Calculated properties

In3GaP4 (Pmm2, orthorhombic) (+3% biaxial strain parallel to (001)) was studied in DFT-r2SCAN, where its mh* (harmonic average over directions) equals 0.177 m₀.
NbWV2Se8 (P3m1, trigonal) (at 6 GPa) was studied in DFT-PBE, where its net magnetization equals 0.11 μ_B/atom.
Within DFT-PBEsol, TaZr2NbSi4 (Pmmm, orthorhombic) is found to have a volume of 16.4 Å³/atom.
CaSrZr2O6 (P4/mmm, tetragonal) was studied in DFT-PBE, where its conduction-band effective mass equals 0.52 m₀.
Within DFT-PBE, Fe2Co3Ni (P3m1, trigonal) (+3% biaxial strain parallel to (11-20)) is found to have a density of electronic states g(E) within roughly 0.2 eV on either side of the Fermi level of 1.101 states/eV per atom, a spin polarisation of the electronic states near the Fermi level of -66.88 %, a largest single-site spin moment (m_max) of 2.571 μB, a strain-induced change in total energy of 17.64 meV per atom and an average in-plane stress (σxx + σyy)/2 (tensile > 0) of 9.230 GPa.
Within DFT-PBEsol, NiCdCuAl (F-43m, cubic) (same cell size and shape as NiPtCuAl) is found to have a net magnetization of 0.00 μ_B/atom.
IrCS4 (P2_1/c, monoclinic) ([100] axis strained uniaxially by -1.5%) was studied in DFT-PBEsol, where its volume equals 17.3 Å³/atom.
CuMnO2 (P-1) (at 4.5 GPa) was studied in DFT-PBE, where its a equals 2.860 Å, its cell length b equals 3.086 Å, its lattice constant c equals 5.906 Å, its mass per unit volume equals 5.523 g cm⁻³ and its average nearest-neighbour interatomic distance equals 1.858 Å. As measured, CuMnO2 (crednerite, C2/m) at ambient pressure has a density of 5.3 g/cm³. As measured, CuMnO2 (triclinic distorted delafossite, C-1 setting, P-1) has a = 5.575, b = 2.88, c = 5.893 Å (2 K, neutron powder diffraction, on the paper's own axes).
Within MACE-MPA-0 (machine-learned potential), VTaN2 (P-3m1, trigonal) is found to have a volume of 10.0 Å³/atom.
Within PET-MAD-S 1.6 (machine-learned potential), wurtzite AlN (P63mc) is found to have a bulk modulus of 193 GPa. In experiments on AlN (P63mc), the bulk modulus is 210 GPa (wurtzite, 300 K).
Within HSE06@PBE, Li2BiNbO6 (R3, rhombohedral) is found to have a calculated minimum vertical band gap of 3.260 eV.
Mg3O2S (P-3m1) was studied in revTPSS, where its mh* (harmonic average over directions) equals 0.501 m₀.
α-zirconium was studied in DFT-r2SCAN, where its lowest ω_opt(Γ) (< 0 if imaginary) equals 88.29 cm⁻¹.
manganese phosphide (MnP) (P6_3/mmc, hexagonal) was studied in optB88-vdW (remark: not the ground state), where its net magnetization equals 0.93 μ_B/atom. Experimentally, MnP (MnP type, Pnma) has a saturation moment per atom of 0.65 μB (saturation magnetisation).
Within DFT-r2SCAN, LaSi2NbO8 (I-4m2, tetragonal) (same cell size and shape as YSi2NbO8) is found to have a calculated Eg of 2.73 eV.
zinc-blende CuCl (F-43m) (+2% uniaxial strain along [001], other dimensions held) was studied in PBE+D4 (remark: without LO-TO splitting), where its highest-frequency Γ mode without LO–TO splitting equals 152 cm⁻¹. In experiments on unstrained CuCl (F-43m), the highest zone-centre phonon is 173 cm⁻¹ (single crystal, 80 K, Raman).